[PBE] hexagonal TmPdSn [P-62m, No. 189]: atomic volume = 21.5 Å3/atom
[PBE] Sr3BrCl2F3 [Pmmn]: ΔE vs. competing phases = 4 meV/atom
[r²SCAN] trigonal HfW2C3 [P-3m1, No. 164]: atomic volume = 11.0 Å3/atom
[r2SCAN+rVV10] monoclinic WTeSe [Pm, No. 6]: volumetric mass density = 9.22 g cm⁻³, ΔE vs. competing phases = 32 meV/atom, atomization energy per atom = 4.84 eV/atom
[r²SCAN] RbNaHfF6 [P4/nmm]: atomic volume = 17.7 Å3/atom
[PBE] Ba2LaTaO6 [C2/m]: computed smallest direct gap = 3.73 eV
[HSE06] antiferroelectric sodium cyanide: magnetic moment = 0.00 μ_B/atom
[r²SCAN] orthorhombic ScPt2Si [Cmcm, No. 63]: volumetric mass density = 12.11 g cm⁻³, ΔE vs. competing phases = -16 meV/atom, atomization energy per atom = 6.23 eV/atom, electronic density of states at the Fermi level N(EF) = 0.25 per eV per atom
[HSE06] cubic Na3As (trisodium arsenide) [Fm-3m, No. 225]: computed energy gap = 0.87 eV
[r²SCAN] Nb3Rh [Cmmm]: computed energy gap = 0.00 eV; vs measured: Nb3Rh (A15, Pm-3n): band gap = 0 eV (a metal, no gap)
[r²SCAN] orthorhombic Sr2LaGaO5 [Fmmm, No. 69]: formation energy = -2.98 eV/atom
[HSE06] orthorhombic BaZrF6 (barium fluorozirconate) [Cmme, No. 67]: atomic volume = 15.2 Å3/atom; vs measured: volume = 15.02 Å³/atom (293 K, diffraction)
[r2SCAN+U] triclinic LiCr2F6 [P1, No. 1]: largest atomic magnetic moment = 3.13 μ_B, magnetization = 0.77 T, energy by which FM order is favored over the best competing order = 2 meV per magnetic atom
[r²SCAN] Sr2La2CoN4 [I4/mmm]: largest atomic magnetic moment = 2.05 μ_B, magnetization = 0.00 T, energy by which FM order is favored over the best competing order = -3 meV per magnetic atom
[r2SCAN+U] orthorhombic MnFe2O3(OH)3 [Pmn2_1, No. 31]: volumetric mass density = 4.39 g cm⁻³, ΔE vs. competing phases = 21 meV/atom
[HSE06] Na2BeO2 [Ibam]: magnetic moment = 0.00 μ_B/atom
[r²SCAN] B2 ZrPt: volumetric mass density = 12.74 g cm⁻³, ΔE vs. competing phases = 231 meV/atom, atomization energy per atom = 6.66 eV/atom, electronic density of states at the Fermi level N(EF) = 0.94 per eV per atom
[r2SCAN+rVV10] trigonal Ta3Se2 [P-3m1, No. 164]: magnetic moment = 0.00 μ_B/atom
[HSE06] TlBiO2 [P4/nmm]: computed energy gap = 0.00 eV
[PBE] monoclinic Lu2HfO5 [C2/c, No. 15]: formation energy = -3.47 eV/atom
[HSE06] monoclinic CaHBO3 [P2_1, No. 4]: magnetic moment = 0.00 μ_B/atom
[r²SCAN] rhombohedral Ba2NCl [R-3m, No. 166]: optical dielectric constant calculated with r2SCAN = 4.73
[r²SCAN] tetragonal ZnSiN2 (zinc silicon nitride) [I-42d, No. 122]: volumetric mass density = 4.93 g cm⁻³, atomization energy per atom = 4.89 eV/atom
[r²SCAN] Li2MgS2 [P42/nmc]: magnetic moment = 0.00 μ_B/atom
[r²SCAN] monoclinic Mg2ZnNi3O6 [C2/m, No. 12]: computed energy gap = 2.60 eV
[PBE] hexagonal Cs6AlSb3 [P6_3/m, No. 176]: computed energy gap = 0.00 eV
[r²SCAN] tetragonal NiPdGe [P4/nmm, No. 129]: incompressibility = 177 GPa
[r²SCAN] hexagonal BaPtBi [P-6m2, No. 187]: volumetric mass density = 9.55 g cm⁻³, ΔE vs. competing phases = -10 meV/atom, atomization energy per atom = 4.22 eV/atom, electronic density of states at the Fermi level N(EF) = 0.67 per eV per atom
[r2SCAN+rVV10] tetragonal CsPb2I5 [I4/mcm, No. 140]: atomic volume = 40.3 Å3/atom
[r2SCAN+U] tetragonal CsTiF4 [P4/mmm, No. 123]: volumetric mass density = 4.00 g cm⁻³, ΔE vs. competing phases = 11 meV/atom
[r2SCAN+rVV10] orthorhombic Pb2BrCl3 [Pmn2_1, No. 31]: formation energy = -1.34 eV/atom
[r2SCAN linear response, Monte Carlo] layered LiVO2 [R-3m, No. 166]: Néel point calculated by the linear-response method = 205 K